Computed values

We ran DFT-PBEsol on RbH₈ScN₄ in P4/n and found that its conduction-band effective mass is 0.46 m0.
When TiZr₅N₆ in Pmmm (-1% biaxial strain in the (001) plane) is calculated with DFT (r2SCAN), the electronic density of states near the Fermi level (within about 0.4 eV) is 0.341 states/eV per atom, the E_strain is 3.997 meV per atom and the average in-plane stress (tensile positive) is -5.470 GPa.
We ran DFT-PBEsol on Al₄Ru₈Nb₃Ti in R-3m (+2.4% biaxial strain in the (0001) plane, other dimensions held) and found that its avg. NN distance r_NN is 2.624 Å, its shortest bond length from Ru to its first coordination sphere is 2.597 Å and its maximum distance from Ru to its first-shell neighbors is 2.710 Å.
When PtK₂SeS in Pmmm (-0.8% biaxial strain in the (001) plane) is calculated with DFT (LDA), the calculated energy gap is 0.88 eV.
When MnBiO₃ in R3m is calculated with rev-vdW-DF2, the volume per atom is 12.5 Å³/atom.
We ran HSE06@PBE on ZnCdSSe in P3m1 and found that its calculated smallest direct gap is 1.997 eV. In the lab, Cd0.5Zn0.5S0.5Se0.5 (wurtzite, P63mc) shows a band gap of 2.43 eV (film, 300 K, optical transmission).
When SnGeSe₂ in Pmc2₁ (-0.5% biaxial strain in the (001) plane) is calculated with HSE06@PBE, the calculated smallest direct gap is 1.387 eV.
When RhCuAl4 in I422 (-2% uniaxial strain along [110]) is calculated with DFT-PBE, the electronic density of states near the Fermi level (within about 0.2 eV) is 0.395 states/eV per atom, the E_strain is 2.413 meV per atom and the tension-positive uniaxial stress is -2.616 GPa.
We ran DFT-PBEsol on FeSb₃ in Im-3 (on the lattice of RhSb3) and found that its bulk modulus is 66 GPa. As measured, FeSb3 (skutterudite (CoAs3 type), Im-3) has a bulk modulus of 86 GPa (powder, high-pressure XRD).
When TiGe3O8 in Immm is calculated with DFT-PBE, the static relative permittivity is 30.0.
When NaH₂AlCO₅ in Imma (-1% uniaxial strain along [001]) is calculated with DFT-PBEsol (remark: doubtful), the conduction-band effective mass is 1.65 m0.
We ran PET-OMat-S (machine-learned potential) on Ni₃Fe₃C₂ in C2 (-1.5% uniaxial strain along [001]) and found that its E_strain is 1.331 meV per atom and its tension-positive uniaxial stress is -2.779 GPa.
When HfSn3Se8 in I-42m (-0.75% biaxial strain in the (001) plane) is calculated with DFT-PBEsol, the electronic density of states near the Fermi level (within about 0.4 eV) is 0.265 states/eV per atom, the E_strain is 1.055 meV per atom and the average in-plane stress (tensile positive) is -0.911 GPa.
We ran DFT (r2SCAN) on In3GaN4 in P3m1 (on the lattice of In3ScN4) and found that its lowest ω_opt(Γ) (< 0 if imaginary) is 68.79 1/cm.
When ferroelectric orthorhombic ZrO₂ (+0.8% uniaxial strain along [001]) is calculated with DFT-PBE, the calculated energy gap is 3.82 eV. When unstrained ZrO2 (P21/c) is measured, the band gap is 5.5 eV.
We ran DFT-PBE on AlTaP2Cl2 in P2/m and found that its heat of formation is -0.40 eV/atom.
We ran PET-OMAD-S (machine-learned potential) on Ta2Nb4AsP5 in Imm2 (-1.5% biaxial strain in the (001) plane) and found that its E_strain is 7.114 meV per atom and its average in-plane stress (tensile positive) is -4.898 GPa.
When H₂Sb₂HfO₆ in P-3m1 (at 1.5 GPa) is calculated with PBE+D3(BJ), the volume per atom is 14.1 Å³/atom.
We ran DFT-PBE on GaAlN2 in P3m1 and found that its calculated energy gap is 2.85 eV.
We ran PBE+D3(BJ) on Al₄TeSeS₂ in P3m1 and found that its lowest ω_opt(Γ) (< 0 if imaginary) is 22.71 1/cm.
When NbTa₂P₃ in P-6 is calculated with PET-OMat-S (machine-learned potential), the heat of formation is -0.35 eV/atom.
We ran DFT-PBE on CoMnOS in Cm and found that its a-axis lattice constant is 5.956 Å, its unit-cell edge length b is 3.292 Å, its unit-cell parameter c is 5.618 Å, its ρ_calc is 4.912 g cm⁻³, its avg. NN distance r_NN is 2.007 Å and its angle between the a and c axes of the conventional cell is 96.23 degrees.
We ran DFT-PBE on MoWN₂ in Pmm2 and found that its maximum distance from N to its first-shell neighbors is 2.238 Å.
We ran DFT-PBE on Ni₁₇Sr₅Ge₈ in Amm2 and found that its heat of formation is -0.38 eV/atom.